DFT results

With DFT-r2SCAN, we obtain for SrAgSCl (P4/nmm) (-1.2% uniaxial strain along [001]) a lattice constant a of 4.458 Å, a lattice constant c of 9.245 Å, a density of 4.753 g/cm³, a mean distance to the nearest neighbour of 2.793 Å, a shortest distance from S to its first shell of neighbours of 2.695 Å and a longest distance from S to its first shell of neighbours of 2.695 Å.

Calculations on triclinic V2O5 (P-1, #2) (external pressure of 6 GPa) with DFT-r2SCAN (remark: doubtful: two programs disagree under PBEsol) yield a lattice constant a of 3.990 Å.

With DFT-PBEsol, we obtain for VFe5 (P2/m) (remark: doubtful) a lattice constant a of 3.929 Å, a lattice constant b of 2.870 Å, a lattice constant c of 6.224 Å, a density of 8.233 g/cm³, a mean distance to the nearest neighbour of 2.431 Å and a mean distance from V to its 8 nearest neighbours of 2.435 Å.

Calculations on cubic Ta6NiPt (Pm-3, #200) with DFT-r2SCAN yield a lattice constant a of 5.117 Å, a density of 16.60 g/cm³ and a mean distance to the nearest neighbour of 2.625 Å.

Calculations on GaAl2N3 (P4/nmm) (at 10 GPa) with DFT-r2SCAN yield a lattice constant a of 2.865 Å, a lattice constant c of 12.18 Å, a density of 5.501 g/cm³, a mean distance to the nearest neighbour of 1.992 Å, a shortest distance from N to its first shell of neighbours of 1.972 Å and a longest distance from N to its first shell of neighbours of 2.141 Å.

In experiments on unstrained BP (cubic, F-43m), the density is 2.9 g/cm³ (298 K). Calculations on wurtzite BP ([0001] axis strained uniaxially by +1.6%) with DFT-r2SCAN yield a lattice constant a of 3.186 Å, a lattice constant c of 5.375 Å, a density of 2.937 g/cm³, a mean distance to the nearest neighbour of 1.961 Å, a shortest distance from B to its first shell of neighbours of 1.961 Å and a longest distance from B to its first shell of neighbours of 2.006 Å.

Experiment gives Cu2ZnGeS4 (I-4) a = 5.342, c = 10.51 Å (X-ray diffraction). Experiment gives Cu2ZnGeS4 (orthorhombic wurtz-stannite, Pmn21) a density of 4.37 g/cm³ (observed). Calculations on kesterite Cu2ZnGeS4 (I-4, #82) with DFT-r2SCAN yield a lattice constant a of 5.307 Å, a lattice constant c of 10.53 Å, a density of 4.407 g/cm³ and a mean distance to the nearest neighbour of 2.274 Å.

Calculations on orthorhombic AlB3P2Sb2 (Cmm2, #35) (external pressure of 12 GPa) with DFT-r2SCAN yield a lattice constant a of 6.901 Å, a lattice constant b of 7.129 Å, a lattice constant c of 5.035 Å, a density of 4.892 g/cm³, a mean distance to the nearest neighbour of 2.080 Å and a shortest distance from P to its first shell of neighbours of 1.980 Å.